In₄BAs₂PSb₂ (Cm, monoclinic), -1.6% equibiaxial strain in (001) | DFT-HSE06 | calculated smallest direct gap 0.408 eV | energy relative to the unstrained cell 4.880 meV/atom | mean in-plane stress, positive in tension -1.862 GPa
delafossite ScCuO2 (R-3m) | DFT-HSE06 | calculated band gap 3.78 eV; vs lab value: optical gap 3.88 eV (3-layer polytype, powder, UV-vis absorption spectra)
HfSiGe₂O₈ (Pmmm, orthorhombic) | r2SCAN+rVV10 | calculated smallest direct gap 2.236 eV
AgIn4 (C2/m) | DFT-PBEsol | volume 23.3 Å³/atom
MoAlO4 (Cmmm) | DFT-PBEsol | density of states within about 0.2 eV of the Fermi level 0.234 states/eV per atom | shear modulus (Hill average) 139.1 GPa | Young's modulus (Hill average) 350.8 GPa | Poisson's ratio (Hill average) 0.261 | longitudinal speed of sound in a polycrystal 9.041 km/s | transverse speed of sound in a polycrystal 5.143 km/s
Zr₄AgGa (I422, tetragonal) | DFT-r2SCAN | lattice constant a 6.911 Å | lattice constant c 5.221 Å | density 7.224 g/cm³ | mean distance to the nearest neighbour 2.825 Å | mean distance from Ag to its 2 nearest neighbours 2.611 Å
CrB-type YSi (Cmcm), +1.6% uniaxial strain along [100] | PET-OMat-S (machine-learned potential) | lowest optical phonon at the zone centre (negative if imaginary) 141.6 cm⁻¹
BaB₂GeO₆ (R3̄, rhombohedral), +0.75% [0001] uniaxial strain | DFT-HSE06 | calculated band gap 6.17 eV
ordered BeTe₀.₅S₀.₅ (P2/m, monoclinic) | MACE-MPA-0+D3(BJ) (machine-learned potential) | volume 19.0 Å³/atom
ZnAlAsSe (R3m, rhombohedral) | DFT-r2SCAN | hole mass (harmonic mean over directions) 0.283 m_e
L12 VRh₃, -1.5% [111] uniaxial strain | MACE-MPA-0 (machine-learned potential) (remark: without LO-TO splitting) | top optical phonon 211 cm-1
InGaSTe (Pm, monoclinic), +1% equibiaxial strain in (001) | DFT-PBEsol | lowest optical phonon at the zone centre (negative if imaginary) 39.14 cm⁻¹